Simulation summary

Calculations on Pb<sub>2</sub>Rb<sub>2</sub>Te<sub>3</sub> in Pnma, orthorhombic with hybrid DFT (HSE06) yield a calculated band gap of 1.58 eV. Calculations on Ho5In2Te2 in Cmce with DFT (r2SCAN) yield a cell volume per atom of 27.8 A^3/atom. Calculations on the ZnNb<sub>8</sub>(210) surface in I4/mmm, tetragonal with DFT (r2SCAN) yield an E<sub>vac</sub> − E<sub>F</sub> of 3.86 eV. Calculations on GaTcGe in I4/mmm, tetragonal with DFT (r2SCAN) yield a total magnetic moment per atom of 0.00 μB per atom. With RPBE, we obtain for the LaGeSi(112) surface in I4<sub>1</sub>md, tetragonal a hydrogen adsorption energy calculated with the RPBE functional of -0.01 eV. Calculations on In6TeO12 in R-3 with DFT (r2SCAN) yield an electronic part of the relative permittivity at the r²SCAN level of 4.32. Calculations on the AlTa<sub>3</sub>N(023) surface in Cmcm, orthorhombic with DFT (r2SCAN) yield an E<sub>vac</sub> − E<sub>F</sub> of 4.12 eV. Calculations on Cu<sub>3</sub>AsTe<sub>4</sub> in I-42m, tetragonal with the RPA on formation and cohesion (on r²SCAN's orbitals) yield a RPA-calculated E<sub>form</sub> of -0.06 eV per atom and an atomisation energy per atom within the random phase approximation (RPA) of 2.74 eV per atom. Calculations on interstitial Mg in TiSn7O16 in Immm with r²SCAN, against HSE06's band edges yield a depth of the defect's deepest level from the nearer band edge of 0.64 eV. Calculations on the IrFe<sub>5</sub>(131) surface in Cmmm, orthorhombic with DFT (r2SCAN) yield an E<sub>vac</sub> − E<sub>F</sub> of 4.89 eV. With r²SCAN+rVV10, we obtain for YInO<sub>3</sub> (yttrium indium oxide) in P6<sub>3</sub>cm, hexagonal a cell volume per atom of 13.9 A^3/atom. When it is measured, the volume is 13.86 Å³/atom (diffraction). Calculations on RuCoMn<sub>6</sub> in Cmmm, orthorhombic with DFT (r2SCAN) yield a formation energy of -0.14 eV per atom. Calculations on orthorhombic perovskite lanthanum yttrium oxide with a search for hops corrected in HSE06 (with a learned potential, which alone relaxed some or all structures) yield a HSE06 migration barrier of interstitial H along the lowest-energy path of 0.342 eV. Calculations on BeGd<sub>2</sub>CaO<sub>5</sub> in Pna2<sub>1</sub>, orthorhombic with DFT (r2SCAN) yield a formation energy of -3.44 eV per atom. Calculations on rutile germania with G0W0@r²SCAN yield a quasi-particle gap from single-shot GW of 4.40 eV. In experiments on it, the band gap is 4.68 eV (rutile). Calculations on AgCd2GaSe2S2 in Cm with DFT (r2SCAN) yield an electronic part of the relative permittivity at the r²SCAN level of 6.95. Calculations on NbInO<sub>3</sub> in C2/m, monoclinic with hybrid DFT (HSE06) yield a calculated band gap of 2.36 eV. With r²SCAN+rVV10, we obtain for HoSbTe3 in R-3m (remark: 4f moments left out) a total magnetic moment per atom of 0.00 μB per atom. Calculations on Sn<sub>4</sub>IrLi in I4/mcm, tetragonal with r²SCAN+rVV10 yield a total magnetic moment per atom of 0.00 μB per atom. With r²SCAN+rVV10, we obtain for Sm2SnI2 in #166 a shear modulus G of 13 GPa and a tensile modulus of 34 GPa. Calculations on Zn<sub>4</sub>CaO<sub>5</sub> in Cmc2<sub>1</sub>, orthorhombic with hybrid DFT (HSE06) yield a calculated band gap of 3.01 eV. Calculations on the (001) surface plane of W<sub>2</sub>B (ditungsten boride) in I4/mcm, tetragonal with PET-MAD yield an adsorption energy of intact CO from a machine-learned potential, with geometries optimized by the same potential of -2.58 eV. Calculations on the RhTa<sub>3</sub>(310) surface in Pm-3n, cubic with DFT (r2SCAN) yield an E<sub>vac</sub> − E<sub>F</sub> of 4.20 eV. Calculations on the GaCu<sub>3</sub>Se<sub>4</sub>(102) surface in I-42m, tetragonal with DFT (r2SCAN) yield an E<sub>vac</sub> − E<sub>F</sub> of 5.61 eV. Calculations on LaGaSe2 in Pm with hybrid DFT (HSE06) yield a calculated band gap of 0.94 eV. With DFT (r2SCAN), we obtain for the (110) surface of Ba7In3O2 in Cmmm an E<sub>vac</sub> − E<sub>F</sub> of 2.08 eV. Calculations on Ni<sub>3</sub>Ta<sub>2</sub>S<sub>8</sub> in Pbam, orthorhombic with r²SCAN+rVV10 yield an incompressibility of 41 GPa. With DFT (r2SCAN), we obtain for the VGe(201) surface in P2<sub>1</sub>3, cubic an E<sub>vac</sub> − E<sub>F</sub> of 4.44 eV. Calculations on MoCu<sub>6</sub>O<sub>8</sub> in Pm-3, cubic with hybrid DFT (HSE06) yield a calculated smallest direct gap of 2.76 eV. Calculations on β-GaInO<sub>3</sub> with DFT (r2SCAN) yield a formation energy of -1.97 eV per atom. Calculations on Zn<sub>3</sub>MoZr<sub>4</sub> in Cmmm, orthorhombic with DFT (r2SCAN) yield a calculated density of 7.37 g/cm³, an E<sub>hull</sub> (compound itself excluded from the hull) of -1 meV atom⁻¹, a cohesive energy of the solid of 4.37 eV per atom and a density of states at the Fermi level of 0.77 per eV per atom. With DFT (r2SCAN), we obtain for the (001) surface of ScGeSe in P4/nmm an E<sub>vac</sub> − E<sub>F</sub> of 5.68 eV.